First-principles data

We ran HSE06 hybrid DFT on a PdGaAl(100) slab (No. 107) (film 10.0 angstroms in thickness) and found that its calculated energy gap is 0.00 eV. When the (001) surface of Ba5P4 (Cmce) (12.5 Å film) is calculated with HSE12s, the calculated energy gap is 1.03 eV. When Hg4N2ICl (No. 194) is calculated with DD-RSH-CAM, the calculated energy gap is 2.60 eV. When PdAu3In3Sn3 (No. 156) is calculated with r2SCAN meta-GGA, the calculated energy gap is 0.00 eV. When Cu2NiGeS4 (Fmm2) is calculated with PBEsol+DMFT, the calculated energy gap is 0.00 eV. As measured, Cu2NiGeS4 (I-4) has a band gap of 1.8 eV (film). When an AgIBr2(100) slab (No. 12) (film 14.7 angstroms in thickness) is calculated with DFT-LDA, the calculated energy gap is 0.31 eV. When an YNi4Sb2(100) slab (No. 136) (film 7.4 angstroms in thickness) is calculated with HISS+SOC, the calculated energy gap is 0.00 eV. We ran HSE06 hybrid DFT on Zr5Fe4Rh (No. 123) and found that its calculated energy gap is 0.00 eV.